Simulation summary

Compound	Symmetry	Theory	Result	experiment
Nb4Ru5Ag	C2/m	r2SCAN	calculated density 10.38 g cm⁻³; average nearest-neighbor distance ⟨dNN⟩ 2.630 Å; lattice parameter a 14.55 Å; lattice parameter b 4.240 Å; unit-cell parameter c 5.426 Å; β angle of the conventional unit cell 109.7 degrees	-
Hf₂TiNb₃C₂	P3m1	PBEsol	calculated density 9.464 g cm⁻³; average nearest-neighbor distance ⟨dNN⟩ 2.390 Å; lattice parameter a 3.088 Å; unit-cell parameter c 15.04 Å; ⟨dNN⟩ (Nb site, 3-fold coordination) 2.175 Å	-
PrRuSi	P4/nmm	PBEsol	calculated density 7.697 g cm⁻³; average nearest-neighbor distance ⟨dNN⟩ 2.615 Å; lattice parameter a 4.167 Å; unit-cell parameter c 6.710 Å; ⟨dNN⟩ (Ru site, 4-fold coordination) 2.414 Å	a = 4.192, c = 6.88 Å (diffraction)
CaAl₂ZrO₆	R3	HSE06	calculated density 4.601 g cm⁻³; average nearest-neighbor distance ⟨dNN⟩ 1.937 Å; lattice parameter a 5.181 Å; unit-cell parameter c 13.10 Å; ⟨dNN⟩ (Al site, 6-fold coordination) 1.916 Å	-
ScGaO₃	R3̄	PBEsol	calculated density 5.017 g cm⁻³; average nearest-neighbor distance ⟨dNN⟩ 2.001 Å; lattice parameter a 5.234 Å; unit-cell parameter c 13.62 Å; ⟨dNN⟩ (Ga site, 6-fold coordination) 1.996 Å	-
Y4Ir7Si6	Im-3m	r2SCAN	calculated density 11.03 g cm⁻³; average nearest-neighbor distance ⟨dNN⟩ 2.614 Å; lattice parameter a 8.258 Å; ⟨dNN⟩ (Si site, 5-fold coordination) 2.546 Å	-
HfTa₂Cu₃Zn₆	Cmm2	r2SCAN	calculated density 10.71 g cm⁻³; average nearest-neighbor distance ⟨dNN⟩ 2.594 Å; lattice parameter a 4.061 Å; lattice parameter b 12.13 Å; unit-cell parameter c 7.071 Å; ⟨dNN⟩ (Cu site, 13-fold coordination) 2.752 Å	-
BaAl₂TiO₆	I4̄2m	r2SCAN	calculated density 5.276 g cm⁻³; average nearest-neighbor distance ⟨dNN⟩ 1.982 Å; lattice parameter a 5.358 Å; unit-cell parameter c 7.350 Å; ⟨dNN⟩ (Ti site, 4-fold coordination) 1.981 Å	-